DFT results

Q: What does Boltzmann equation in r²SCAN+U give for FeKO6Pt2 (space group P-31m) (temperature: 300) (remark: without scattering by spins)?
A: The average lattice thermal conductivity at 300 K from the Boltzmann transport equation with r2SCAN+U is 5.94 W/m·K, the smallest principal value of the r2SCAN+U lattice thermal conductivity tensor at 300 K is 0.99 W/m·K and the κ_L,max/κ_L,min (r2SCAN+U, 300 K) is 8.5.

Task: estimate the r²SCAN+rVV10 result for CsCl-type CoHf.
Answer: K_0 156 GPa

Q: What does an optimally tuned hybrid (PBE-based, with a spin-orbit correction) give for AlCaGa3N6Th (space group P1)?
A: The calculated difference between the minimum direct gap and the fundamental gap with the optimally tuned hybrid functional is 0.25 eV.

Experimentally, the (100) surface of Ag (Fm-3m) has a work function of 4.64 eV (fcc, (100) face, photoelectric measurement).
Task: estimate the r²SCAN result for the (100) surface of Ag (space group Fm-3m).
Answer: work function φ 4.23 eV

Task: estimate the r²SCAN+rVV10 result for a (311)-oriented surface of Br6Cs2HgMg (space group Fm-3m) (remark: perhaps lowered by a distortion).
Answer: surface energy per unit area 0.24 J/m2

Task: estimate the Boltzmann equation in PET-MAD, on a structure that the potential relaxed and DFT didn't result for beta-NaFeO2-type zinc germanium dinitride (temperature: 300).
Answer: isotropic average of the lattice thermal conductivity κ_l at 300 K from MLP-based BTE calculations 67.48 W/m·K, MLIP-BTE lattice thermal conductivity κ_L in the best-conducting direction at 300 K 70.78 W/m·K, LTC in the most thermally resistive direction at 300 K from the phonon Boltzmann equation with MLIP force constants 63.97 W/m·K, lattice thermal conductivity anisotropy ratio κ_max/κ_min at 300 K (BTE, machine-learned potential) 1.11, average isotopically pure lattice thermal conductivity at 300 K (BTE, machine-learning potential) 73.67 W/m·K and average phonon linewidth-to-frequency ratio at 300 K from the Boltzmann transport equation with a machine-learned interatomic potential 0.70 %

Q: What does r²SCAN give for Na3IrB (space group P4/nmm)?
A: The atomic volume is 26.3 Å³ per atom.

Q: What does r²SCAN+rVV10 give for Cs3InBi2 (space group Ibam)?
A: The atomic volume is 48.4 Å³ per atom.

Task: estimate the r²SCAN result for Ga3GeMgN5 (space group C2221).
Answer: crystal density 5.44 g/cc, energy relative to competing phases 27 meV/atom and cohesive energy E_c 4.46 eV per atom

Task: estimate the r²SCAN+rVV10 result for Cl2Hg2In4O2S4Se (space group P1).
Answer: K_0 32 GPa

Q: What does GGA-PBEsol give for a (110)-oriented surface of trilithium tantalate (space group C2/m) (remark: may be polar)?
A: The surface energy per unit area is 1.39 J/m2.

Task: estimate the HSE result for Cd2ZnBe7Te10 (space group P-4m2).
Answer: calculated smallest direct gap 2.29 eV